Task: estimate the SevenNet-l3i5 (machine-learned potential) result for lead on the tin site (Pb_Sn) in Pd₉Sn₂Bi (P4/mmm, #123) (1 in 4).
Answer: ΔE_sub 0.90 eV

Q: What does rev-vdW-DF2 give for Sc₂Ir₃Ga (P-3m1, #164) (remark: doubtful: it includes the strain energy of another functional's geometry)?
A: The formation energy is -0.85 eV atom⁻¹.

Q: What does MACE-MPA-0 (machine-learned potential) give for aluminum on the tin site (Al_Sn) in ZnSnSb₂ (zinc tin antimonide) (I-42d, #122) (1 in 8)?
A: The ΔE_sub is -0.21 eV.

Task: estimate the PBEsol+DMFT result for the (110) surface of CoPt2 (I4/mmm) (5.7 Å film).
Answer: maximum PM-phase persistent d-shell moment 1.846 μB and largest equal-time local magnetic moment of any d shell 2.017 μB

Task: estimate the GGA-PBEsol result for HfVO₄ (I4₁md, #109).
Answer: formation energy -2.87 eV atom⁻¹

Q: What does rev-vdW-DF2 give for a neutral Cd-on-Te antisite (next to 4 Cd) in Cd5Zn3Se6Te2 (R3m) (48-atom cell)?
A: The theoretical energy of the lowest unoccupied state relative to the highest occupied state is 0.000 eV.

Task: estimate the GGA-PBEsol result for the ScAlGe (100) surface (C2/m, #12) (16.4 Å film).
Answer: density of states within about 0.2 eV of the Fermi energy 0.497 states/eV per atom

Q: What does GGA-PBEsol give for Mg₂Zn₃Se₄Te (R3m, #160)?
A: The θ_D from elastic constants is 228.1 K.

Task: estimate the TASK result for neutral gold on the selenium site (Au_Se) in AuGaSe₂ (P4₂/m, #84) (32-atom cell).
Answer: net magnetic moment of the simulation cell (spin only) 1 μB and highest spin moment of any atom 0.119 μB

Task: estimate the PET-OMAD-S (machine-learned potential) result for the Ru₂Ir₂CuAl₃ (11-20) surface (R-3m, #166) (10.5 Å film).
Answer: surface formation energy 2.25 J m-2

Q: What does r²SCAN give for Sr₂IrAuIn₄ (Amm2, #38)?
A: The unit-cell parameter a is 7.937 Å, the b is 4.509 Å and the unit-cell edge length c is 11.18 Å.

Q: What does r²SCAN give for Sc₂Ag₂CrW₃O₁₆ (P-4m2, #115)?
A: The average volume per atom is 13.5 Å³/atom.

Task: estimate the DFT-LDA result for a sheet of Zr2SSe3 (Pmn21) (4 layers) (remark: doubtful).
Answer: electron affinity (EA) 5.46 eV

Q: What does N12-SX give for an ultrathin sheet of SnHfSe₃ (P2₁/m, #11) (2 layers)?
A: The electron affinity (EA) is 4.48 eV.

Task: estimate the HSE result for neutral interstitial fluorine (Fᵢ) in Hf₂ZrGeO₈ (I-42m, #121) (24-atom cell).
Answer: theoretical widest band gap in the vicinity of the Fermi level 4.847 eV, theoretical energy of the lowest unoccupied state relative to the highest occupied state 0.322 eV, net magnetic moment of the simulation cell (spin only) 0.998 μB and highest spin moment of any atom 0.254 μB

Q: What does HSE give for the Ag₂ZnSiS₄ (010) surface (Pmn2₁, #31) (13.8 Å film)?
A: The theoretical direct band gap is 2.696 eV.
Experiment gives bulk Ag2ZnSiS4 (monoclinic, Pc) a band gap of 3.28 eV (direct).

Task: estimate the r2SCAN+SOC result for zinc on the mercury site (Zn_Hg) (site 2 of 2) in CdHg₃Te₄ (P-4m2, #115) (1 in 12) (remark: doubtful: it includes the strain energy of another functional's geometry).
Answer: ΔE_sub -0.57 eV

Q: What does DFT-LDA give for the (110) surface of Co2Ni2GeSi3 (Fmm2) (11.0 Å film)?
A: The density of states within about 0.2 eV of the Fermi energy is 0.587 states/eV per atom and the highest spin moment of any atom is 0.000 μB.

Q: What does HSE give for a (101) slab of Ti₅Sb₃ (about 7 Å thick, with Nb for the outermost Ti)?
A: The density of states within about 0.2 eV of the Fermi energy is 0.463 states/eV per atom.

Q: What does r²SCAN give for the ZrIrCoZn (110) surface (F-43m, #216) (8.7 Å film)?
A: The density of states within about 0.2 eV of the Fermi energy is 0.618 states/eV per atom.

Task: estimate the vdW-DF2 result for Ba₆PtAs₂ (P-1, #2).
Answer: density of states within about 0.4 eV of the Fermi energy 0.753 states/eV per atom

Task: estimate the GGA-PBEsol result for In₃GaP₄ (Pm-3m, #221).
Answer: theoretical energy band gap 0.00 eV
In experiments on In0.75Ga0.25P (P63mc), the band gap is 1.6 eV (nanostructure, 10 K, photoluminescence assigned to band-to-band emission).

Q: What does r²SCAN give for a (11-20) slab of KTl (about 11 Å thick, with Hg for the outermost Tl) (remark: doubtful: the cells may differ in a second way, such as a distortion that only some of them made, so their differences needn't come from the stated change)?
A: The density of states within about 0.2 eV of the Fermi energy is 0.801 states/eV per atom.

Q: What does r2SCAN+D4 give for N substituting for S (site 5 of 7) in Cd2Zn5S7 (R3m) (1 in 21)?
A: The ΔE_sub is 3.81 eV.